Simulation summary

formula; symmetry; system; method; remark; result; experiment
BiYO2Te; No. 107; under uniaxial strain of +2.4% in the [100] direction; PBE+D3(BJ); -; lowest optical phonon frequency at Γ (imaginary shown as negative) 53.25 cm-1; -
SnGe9; No. 44; under uniaxial strain of +2.25% in the [100] direction; DFT-PBEsol; -; "longest Ge–X distance (X = first-shell neighbor) 2.632 Å; mean transverse strain ε_trans -0.506 %"; -
ZnPtF6; No. 148; in the NiPtF6 lattice; PET-OMat-S (machine-learned potential); -; compression modulus 42 GPa; -
2H-gallium(III) antimonide; -; at a pressure of 0.5 GPa; PBE0; -; calculated E_gap 1.06 eV; GaSb (P63mc): band gap 0.84 eV (nanostructure, monochromated valence EELS onset)
GeCN2O; No. 4; under +1.5% shear between [100] and [010]; DFT-PBEsol; -; calculated E_g^dir 4.062 eV; -
CsFeRhF6; No. 74; -; PBE+U; -; maximum site-projected spin moment 3.790 Bohr magnetons; -
B20 ruthenium monosilicide; -; (001) plane strained biaxially by +3%, remaining dimensions unchanged; DFT-HSE06; doubtful: the step to a band edge, which was taken from another method's bands, may not hold here; calculated E_gap 0.52 eV; unstrained RuSi (P213): band gap 0.31 eV (activated resistivity)
Y3InC; Pm-3m; -2.4% biaxial strain in the (110) plane; TASK; -; calculated E_gap 0.00 eV; -
hexagonal close-packed iridium; -; (0001)-plane biaxial strain: -1%; DFT-PBEsol; -; volume per atom 14.0 Å³ per atom; unstrained Ir (Fm-3m): volume 14.15 Å³/atom (diffraction)
ReNbS2Te2; -; sheet; DFT-r2SCAN; -; calculated E_g^dir 1.272 eV; -
tetragonal lanthanum carbide; -; under uniaxial strain of +1.6% in the [001] direction; DFT-PBEsol; -; mean transverse strain ε_trans -0.178 %; -
cubic trilithium bismuthide; -; ε = -2.25% along [111], all other strain components zero; DFT-PBEsol; -; electron effective mass 0.35 m0; -
HfTi4CN4; No. 44; in the HfZr4CN4 lattice; optB88-vdW; -; electronic density of states near the Fermi level (within about 0.2 eV) 0.454 states/eV per atom; -
LaHg2; No. 191; in the LaGa2 lattice; DFT-PBEsol; -; calculated E_gap 0.00 eV; -
Ni7Ru; No. 229; -; DFT-PBEsol; -; "ρ_calc 9.697 g cm⁻³; mean nearest-neighbour distance 2.424 Å; cell length a 5.597 Å; mean Ni-site bond distance (CN = 8) 2.424 Å"; -
stannite Cu2MnSnSe4; I-42m; -; DFT-PBE; -; magnetization M 0.60 μB/atom; -